compound, symmetry, case, theory, remark, θ_D from the mean sound velocity [K], experimental value
wurtzite indium monophosphide, P6_3mc, -, GGA-PBE, -, 289.4, "InP (zincblende, F-43m): Debye temperature 424 K (200 K, calorimetric)"
Cd5ZnS5Se, P31m, -, r²SCAN, -, 225.8, -
PtAu, P-6m2, -, SevenNet-l3i5 (machine-learned potential), -, 198.2, -
Sn2GeSi3N8, Pm, -, PET-OMAD-S (machine-learned potential), -, 536.5, -
Co, Fm-3m, -, RPBE, -, 463.0, Debye temperature 410 K (cubic)
CdCuO2, P4/mmm, -, GGA-PBE, -, 374.2, -
AgCoO2, P4/mmm, -, MACE-MPA-0 (machine-learned potential), not the ground state; doubtful: it relaxed to a cell whose proportions differ from the given one's by over 8%, 352.0, -
LuGa3, Pm-3m, -, GGA-PBE, -, 261.6, "Debye temperature 187 K (single crystal, Grüneisen-Bloch fit to resistivity)"
stannous sulfide, Pnma, -, GGA-PBEsol, -, 247.6, "Debye temperature 270 K (orthorhombic, 80 K)"
ZrGeO4, I-4m2, -, GGA-PBE, -, 460.4, -
disilver telluride, Cmce, -, PET-OMAD-S (machine-learned potential), -, 119.1, "Ag2Te (α, monoclinic, P21/c): Debye temperature 150 K (80 K)"
Cd4ZnTe5, R3m, -, GGA-PBEsol, -, 172.8, -
bcc elemental iron, Im-3m, -, LDA, -, 555.9, Debye temperature 470 K (compiled low-temperature limit)
Zn2InAlO5, P6_3/mmc, -, GGA-PBEsol, -, 464.6, -
Ga7AlP3As5, Cm, -, PET-OMAD-S (machine-learned potential), -, 343.4, -
Al3P2As, Cm, -, GFN1-xTB (tight binding), -, 419.5, -
hcp nickel, -, -, ADP (force field), -, 419.6, "Ni (Fm-3m): Debye temperature 450 K (calorimetric, low-temperature limit)"
MgMn3S4, P-4m2, -, SevenNet-0 (machine-learned potential), -, 292.6, -
HfMoN2, P-3m1, -, GGA-PBE, -, 607.3, -
cobalt diantimonide, Pa-3, -, MACE-MPA-0 (machine-learned potential), -, 261.5, -
ThSn2O6, P-31m, -, SevenNet-0 (machine-learned potential), -, 385.2, -
Na2VF6, P-31m, -, PET-OMat-S (machine-learned potential), -, 387.8, -
SiSn, P6_3/mmc, -, GGA-PBE, -, 243.2, -
SnSi4Ge5, Cm, -, SevenNet-0 (machine-learned potential), -, 278.5, -
4H-metallic silver, -, initialized in the P63/mmc phase, PET-OMAD-S (machine-learned potential), -, 265.5, "Ag (856-layer polytype, Fm-3m): Debye temperature 215 K (calorimetric, from temperature where cv = 2.856R)"
RuNb3O8, Immm, -, LDA, -, 578.9, -
In4Ga2P3As3, Cm, -, PET-OMat-S+D3(BJ) (machine-learned potential), -, 283.6, -
In2AlP2As, Cm, -, PET-MAD-S 1.6+D3(BJ) (machine-learned potential), -, 315.8, -
HgTe, F-43m, -, MACE-MPA-0 (machine-learned potential), -, 140.8, "Debye temperature 141 K (from elastic constants, from ultrasonic elastic constants)"
PbSi5C6, P3m1, -, GFN1-xTB (tight binding), -, 710.7, -
ZnScAlO4, Imma, -, GGA-PBEsol, -, 659.8, -
wurtzite aluminium antimonide, P6_3mc, -, r²SCAN, -, 295.0, "AlSb (zincblende, F-43m): Debye temperature 292 K (300 K)"